Computed values

r²SCAN+rVV10 run on Li2CaIn [#225] finished: heat of formation = -0.34 eV atom⁻¹
r2SCAN run on Ac2GaRhO6 [#148] finished: heat of formation = -2.66 eV atom⁻¹
r2SCAN run on LiGa [Fd-3m] finished: heat of formation = -0.36 eV atom⁻¹ [experiment: formation enthalpy -69 kJ/mol, or -0.36 eV per atom (by direct reaction calorimetry)]
PBE run on HgF2 [#136] finished: heat of formation = -1.41 eV atom⁻¹ [experiment: HgF2 (Fm-3m): formation enthalpy -100 kcal/mol (298 K)]
r²SCAN+rVV10 run on rock-salt ScBi [#225] finished: heat of formation = -0.86 eV atom⁻¹
r²SCAN+D4 run on AgBiS2 [#227] finished: heat of formation = -0.33 eV atom⁻¹ [experiment: AgBiS2 (phase not stated): formation enthalpy -118.6 kJ/mol (298 K, EMF)]
r2SCAN run on V3GaC2 [#194] finished: heat of formation = -0.60 eV atom⁻¹
PBEsol run on CaNi2P2 [I4/mmm] finished: heat of formation = -0.95 eV atom⁻¹
PBEsol run on Li3PdSi [#160] finished: heat of formation = -0.49 eV atom⁻¹
PBEsol run on VMoRuGa [F-43m] finished: heat of formation = -0.16 eV atom⁻¹
r2SCAN run on Cu14ZnB22O33 [#8] finished: heat of formation = -1.93 eV atom⁻¹
r²SCAN+rVV10 run on Y3AlC3 [Pmma] finished: heat of formation = -0.53 eV atom⁻¹
r2SCAN run on RhHgCd [#139] finished: heat of formation = -0.02 eV atom⁻¹
PBE run on NaCuH3 [#221] finished: heat of formation = -0.02 eV atom⁻¹
r²SCAN+rVV10 run on ScI3Cl6 [#148] finished: heat of formation = -1.09 eV atom⁻¹
PBEsol run on Pd5HgSe [#123] finished: heat of formation = -0.24 eV atom⁻¹
r²SCAN+rVV10 run on Cu4TiTe4 [#215] finished: heat of formation = -0.32 eV atom⁻¹
PBEsol run on Ir2GeSi [#31] finished: heat of formation = -0.52 eV atom⁻¹
r2SCAN run on LaIrP [#198] finished: heat of formation = -1.36 eV atom⁻¹
r²SCAN+rVV10 run on Tl4OCl2 [#121] finished: heat of formation = -0.90 eV atom⁻¹
r2SCAN run on Th2MoC2 [#11] finished: heat of formation = -0.29 eV atom⁻¹
r2SCAN run on NaCuIn2S4 [#121] finished: heat of formation = -0.82 eV atom⁻¹
r2SCAN run on AgHgGaSe3 [#20] finished: heat of formation = -0.45 eV atom⁻¹
r2SCAN run on Ag2ZrCl6 [#162] finished: heat of formation = -1.46 eV atom⁻¹